Computed values

## LaAuO3 [#40]
PBEsol results
formation enthalpy: -2.00 eV/atom

## HfTeHI [#160]
SOGGA11 results
electron effective mass m*: 0.73 m₀

## A15 V3Co, -2% uniaxial strain along [001]
HSE06 results
electronic DOS in a window of about ±0.2 eV centered on the Fermi energy: 0.345 states/eV per atom
strain energy: 6.369 meV per atom
uniaxial tensile stress (negative in compression): -8.604 GPa

## C12H12Br4CuN2 [P-1], +1.6% biaxial strain in the (100) plane, other dimensions held
r²SCAN+rVV10 results
remark: doubtful: a missing or small moment may come from starting with too little spin, or none
electronic DOS in a window of about ±0.4 eV centered on the Fermi energy: 0.090 states/eV per atom

## Ag3AsS4 [Pmn21]
HSE06 results
unit-cell parameter a: 7.910 Å
lattice parameter b: 6.990 Å
c lattice constant: 6.654 Å
mass density: 4.755 g/cm3
mean distance to the closest neighbouring atom: 2.319 Å
shortest As nearest-neighbour distance: 2.175 Å
observed: a = 7.801, b = 6.973, c = 6.567 Å (diffraction, on the paper's own axes)

## SrAuP [#187]
PET-OMat-S (machine-learned potential) results
formation enthalpy: -0.91 eV/atom

## Co3Pt2Ni3 [#160]
PET-OMat-S (machine-learned potential) results
incompressibility: 211 GPa

## Zr2Fe2GeSb [#122], spins alternating (001) planes
PBEsol results
mean atomic volume: 17.8 A^3/atom

## TaNiPt [#12], at 1.5 GPa
PBEsol results
theoretical E_gap: 0.00 eV

## InGaAl4Se6 [#8]
r²SCAN+D3(BJ) results
remark: doubtful
electron effective mass m*: 0.33 m₀

## C20H16Br4FeS8Se8 [P-1], +0.5% uniaxial strain along [010]
HSE06+D3(BJ) results
net magnetic moment μ: 0.09 μB per atom

## C10H6Al2F4N4 [#12]
rVV10 results
formation enthalpy: -0.64 eV/atom